Calculated properties

Formula; Space group; System; Theory; Remark; Result; measured
SnGeO4; P2/c; (001)-plane biaxial strain: +1%; DFT (PBE); -; "energy relative to the unstrained cell 2.063 meV/atom; mean in-plane stress, positive in tension 3.224 GPa"; -
WP2; C2/m; -; DFT (r2SCAN); -; "lattice constant a 8.483 Å; lattice constant b 3.190 Å; lattice constant c 7.476 Å; density 9.253 g/cm³; mean distance to the nearest neighbour 2.386 Å; β of the conventional cell 119.3 °"; a = 8.49, b = 3.162, c = 7.456 Å (alpha, monoclinic OsGe2-type, single crystal, single-crystal X-ray diffraction, on the paper's own axes), density = 9.3 g/cm³ (α)
TiAl3-type NbGa3; -; -; MS2; -; density of states within about 0.2 eV of the Fermi level 0.138 states/eV per atom; -
Mn3SnN; R-3m; pressurized to 8 GPa; PET-OMat-S (machine-learned potential); doubtful; volume 11 Å³ per atom; -
RuCuAl; P3m1; pressurized to 9 GPa; DFT (PBEsol); -; volume 13 Å³ per atom; -
ZrMo2O8; C2/c; +1.5% biaxial strain in the (010) plane; DFT (PBE); doubtful; hole mass (harmonic mean over directions) 2.040 m_e; -
ScAlO3; R32; under biaxial strain of +1.5% in the (10-10) plane, other dimensions fixed; DFT (PBE); -; theoretical smallest direct gap 4.415 eV; -
CaV2Si2O8; P-3c1; -; PBE+U; -; energy of formation -3.0 eV per atom; -
InAlNAs; R3m; -; DFT (PBEsol); -; energy of formation -0.3 eV per atom; -
ZrSe; P63/mmc; -; DFT (PBEsol); doubtful; mean Fermi velocity 3.813 10⁵ m/s; -
MgCd2S3; P63mc; (10-10)-plane biaxial strain: -1%; PET-MAD-S 1.6 (machine-learned potential); -; volume 24 Å³ per atom; -
Ruddlesden-Popper Sr2HfO4; -; (100)-plane biaxial strain: -1.6%; DFT (PBE); -; volume 15 Å³ per atom; -
Ga4P; P-43m; -; rev-vdW-DF2; -; "density 4.979 g/cm³; mean distance to the nearest neighbour 2.419 Å; lattice constant a 4.693 Å; mean distance from the P site to its 4 nearest neighbours 2.419 Å"; -
SnMoSe4; P3m1; -; rev-vdW-DF2; -; volume 23 Å³ per atom; -
PtPb2; P-3m1; -; PBE+D3(BJ); -; lowest optical phonon at the zone centre (negative if imaginary) 69.94 cm⁻¹; -
Mo2SeTe3; P21/m; -; LDA (VWN); -; density of states within about 0.4 eV of the Fermi level 0.358 states/eV per atom; -
AgP2; P21/c; (001)-plane biaxial strain: -2%; DFT (PBEsol); -; "longest distance from Ag to its first shell of neighbours 2.763 Å; strain normal to the (001) plane 2.402 %"; -
LaFe3B4O12; R32; (0001)-plane biaxial strain: -0.75%; DFT (r2SCAN); "not the ground state; doubtful"; mean electron mass 8.51 electron masses; -
AlIn2Ga3As6; P31m; shear strain of +3% between the [11-20] and [0001] directions; hybrid DFT (HSE06); doubtful: the step to a band edge, which was taken from another method's bands, may not hold here; theoretical smallest direct gap 0.875 eV; -
Bi5SbTe9; -; free-standing 2D crystal; DFT (PBEsol); -; "lattice constant a 4.325 Å; lattice constant b 22.51 Å; mean distance to the nearest neighbour 3.055 Å; height between the outermost atoms 7.529 Å; shortest distance from Sb to its first shell of neighbours 2.955 Å; longest distance from Sb to its first shell of neighbours 3.183 Å"; -
SnSiO4; Cmmm; on the lattice of GeSiO4; DFT-LDA; -; "mean distance to the nearest neighbour 1.742 Å; mean distance from the Sn site to its 6 nearest neighbours 1.935 Å"; -
Al2Ga2SiO8; C2/m; +0.8% uniaxial strain along [100]; DFT (PBEsol); -; mean electron mass 0.38 electron masses; -
SrZn2Ge2; I4/mmm; under uniaxial strain of -1% in the [100] direction; DFT (PBEsol); -; "density of states within about 0.2 eV of the Fermi level 0.240 states/eV per atom; energy relative to the unstrained cell 0.545 meV/atom; uniaxial stress, positive in tension -0.911 GPa"; -
TiSiC2; P3m1; -; DFT-LDA; -; hole mass (harmonic mean over directions) 0.770 m_e; -
LuCo4B; P6/mmm; -; DFT (PBEsol); -; net moment 0.6 μB per atom; saturation moment per atom = 0.357 μB
AlBN2; P-6m2; -; hybrid DFT (HSE06); -; theoretical band gap 4.3 eV; -
Rb2Te; P63/mmc; pressurized to 3 GPa; DFT-LDA; -; "lattice constant a 5.716 Å; lattice constant c 7.132 Å; density 4.913 g/cm³; mean distance to the nearest neighbour 3.389 Å; shortest distance from Te to its first shell of neighbours 3.300 Å; longest distance from Te to its first shell of neighbours 3.751 Å"; Rb2Te (phase not stated) at ambient pressure: density = 3.62 g/cm³ (pycnometric)
Ti3MoN2; Imm2; -; MS2; -; theoretical band gap 0.0 eV; -
Sr2ZrHfO6; P4mm; -; PW91; doubtful: it includes the strain energy of another functional's geometry; energy relative to the Amm2 structure 0.21 meV/atom; -
Ca2CuSbO4; P4/mmm; at 15 GPa; DFT (PBE); -; change in volume -12.82 %; -
InGaAl2N4; Pm; -; DFT (PBEsol); -; volume 12 Å³ per atom; -
Ir5Sn7; I4mm; under uniaxial strain of +1.5% in the [001] direction; MACE-MPA-0 (machine-learned potential); -; "energy relative to the unstrained cell 2.090 meV/atom; uniaxial stress, positive in tension 2.208 GPa"; -